DFT results

According to PBEsol, YNi2Zn4 (P42/mnm) has a K0 of 120 GPa.
According to TPSS, the point defect Sb_Si (site 2 of 3) in Fe11Si5 (Pm-3m) (20% Sb) has a near-Fermi-level density of states (DOS, window half-width ≈ 0.4 eV) of 0.760 states/eV per atom, a spin polarization around the Fermi energy of 25.98 %, a cell spin magnetic moment of 13.71 Bohr magnetons and a maximum spin magnetic moment on a single atom of 2.697 Bohr magnetons.
At the LDA level, the point defect Au_Mg (13-fold site) in Mg3RhAg2 (P4/mmm) (1 in 12) shows a near-Fermi-level density of states (DOS, window half-width ≈ 0.4 eV) of 0.327 states/eV per atom.
According to PBEsol, MgBeCd2Te4 (P1) has a calculated largest gap near EF of 1.351 eV and a calculated HOMO-LUMO energy gap ΔEHL of 1.351 eV.
According to r2SCAN, a neutral Mn-on-Se antisite in H2MnSeO5 (C2/c) (36-atom cell) (remark: not the ground state) has a calculated largest gap near EF of 1.092 eV and a calculated HOMO-LUMO energy gap ΔEHL of 0.088 eV.
According to r2SCAN, the neutral point defect Vac_Zn (next to 14 Zn) in HfAgZn14 (Amm2) (32-atom cell) has a near-Fermi-level density of states (DOS, window half-width ≈ 0.4 eV) of 0.283 states/eV per atom.
According to r²SCAN+D3(BJ)-ATM+SOC, the neutral point defect Vac_Au in CaAuF4 (I4/mcm) (24-atom cell) (remark: doubtful: the average over energy may be far from the value at the Fermi level itself, and can even change the other way) has a near-Fermi-level density of states (DOS, window half-width ≈ 0.4 eV) of 0.317 states/eV per atom.
According to PBEsol, the SrGa5 (11-20) surface (P6/mmm) (11.4 Å film) has an electron work function of 3.41 eV.
At the r2SCAN level, Hf7ZrC4S2O2 (Pm) shows a mean separation ⟨d⟩ between zirconium and its 3 closest neighbors of 2.296 Å and a mean separation ⟨d⟩ between hafnium and its 3 closest neighbors of 2.256 Å.
According to HSE06, the neutral point defect Ge_Mn in YCuMnGe2 (I-4m2) (25-atom cell, from the pure elements) (remark: doubtful: it includes the strain energy of another functional's geometry) has an energy of formation of 1.78 eV.
At the HSE06 level, the neutral point defect Te_Zn (next to 2 S and 2 Se) in Zn4SSe2Te (Amm2) (32-atom cell) shows a mean outward displacement of first-shell atoms from the defect site of 0.291 Å and a displacement d_max of the most displaced host atom of 0.491 Å.
According to HSE06, a thin film exposing the (001) face of FeCoNi (about 11 Å thick (on the ordered crystal's own axes)) has a calculated electronic band gap of 0.00 eV.
At the r2SCAN level, TiPdAu6 (C2/m) shows a near-Fermi-level density of states (DOS, window half-width ≈ 0.4 eV) of 0.550 states/eV per atom.
According to EAM (force field), Pd2Ni5 (R-3m) has a GH of 56.59 GPa, an E_VRH of 150.5 GPa, a second-order elastic constant C11 of 242.3 GPa, a second-order elastic constant C12 of 109.5 GPa, a second-order elastic constant C13 of 91.39 GPa and a second-order elastic constant C33 of 254.7 GPa.
At the r²SCAN+SOC level, the InAl4N5 (100) surface (I-4) (10.6 Å film) shows an IP of 5.99 eV.
According to r2SCAN, the point defect Pt_Ni in Ti5Ni4P4 (P-1) (1 in 8) has a lattice parameter a of 3.508 Å, a lattice constant b of 7.180 Å, a unit cell dimension c of 7.125 Å, an average of the 12 shortest interatomic distances from the doping site of 2.626 Å and an atomic volume change ΔΩ/Ω0 of 2.023 %.
According to HSE06+D3(BJ), Rh substituting for Ti in 1T-TiS2 (P-3m1) (1 in 9) (remark: doubtful: it includes the strain energy of another functional's geometry) has a ΔE_sub of 3.22 eV.
At the PBEsol level, Sc5Fe (C2/m) shows a near-Fermi-level density of states (DOS, window half-width ≈ 0.2 eV) of 1.227 states/eV per atom.
According to HISS+SOC, the (010) surface of K3BiO4 (P-1) (12.3 Å film) has an IP of 6.59 eV.
According to PBEsol+SOC, CuSnO3 (Pmma) has a near-Fermi-level density of states (DOS, window half-width ≈ 0.4 eV) of 0.435 states/eV per atom, a maximum spin magnetic moment on a single atom of 0.576 Bohr magnetons and a magnitude of the largest atomic orbital magnetic moment of 0.064 Bohr magnetons.
At the HSE06 level, the CuInSn (101) surface (P4_2/mmc) (7.3 Å film) shows a near-Fermi-level density of states (DOS, window half-width ≈ 0.2 eV) of 0.312 states/eV per atom.
At the HSE06 level, a neutral Ge vacancy in IrGeP (Pmn21) (24-atom cell, from the pure elements) (remark: doubtful: it includes the strain energy of another functional's geometry) shows an energy of formation of 3.06 eV.
According to LDA, the MnRh6Al5 (010) surface (Cmmm) (12.6 Å film) has a magnetic moment per atom of 0.35 μB per atom.
At the PBEsol level, the (110) surface of AuAg6Zn2 (C2/m) (11.4 Å film) shows a calculated electronic band gap of 0.00 eV.
According to PET-OMat-S (machine-learned potential), TiIn3Al4N8 (P3m1) has a second-order elastic constant C44 of 51.50 GPa, a largest normal-mode wavenumber at the simulation cell's Brillouin-zone center of 693.2 cm^-1, a formation energy referenced to the P3m1 phases of TiAlN2 and InAlN2 of 11.57 meV atom⁻¹, a Hill-averaged Poisson ratio of 0.311, a polycrystalline longitudinal sound velocity of 6.742 km/s and a S-wave velocity of the polycrystalline material of 3.534 km/s.
According to HSE06, the V3B3C (001) surface (Cmcm) (7.4 Å film) has a calculated electronic band gap of 0.00 eV.
According to r2SCAN, the point defect S_As (next to 4 Ga) in Ga5Al3N6As2 (P3m1) (1 in 6) has a near-Fermi-level density of states (DOS, window half-width ≈ 0.4 eV) of 0.074 states/eV per atom.
At the AM05 level, the (11-20) surface of Nb2SC MAX phase (P63/mmc) (4.9 Å film) shows a near-Fermi-level density of states (DOS, window half-width ≈ 0.2 eV) of 0.516 states/eV per atom.
As measured, TiS3 (P21/m) has a volume of 18.12 Å³/atom (293 K, diffraction). At the rev-vdW-DF2 level, TiS3 (P2_1/m) shows a volume of 18.3 Å³ per atom.
At the HSE06 level, Ti substituting for Sb in rhombohedral Sb (R-3m) (1 in 32) shows a near-Fermi-level density of states (DOS, window half-width ≈ 0.4 eV) of 0.308 states/eV per atom.
At the HSE06 level, the neutral point defect In_Al in InGa2AlSb4 (P-4m2) (32-atom cell) shows a calculated largest gap near EF of 0.741 eV and a calculated HOMO-LUMO energy gap ΔEHL of 0.741 eV.
At the r2SCAN level, Cu3Au-type TiIr3 shows a near-Fermi-level density of states (DOS, window half-width ≈ 0.4 eV) of 0.693 states/eV per atom.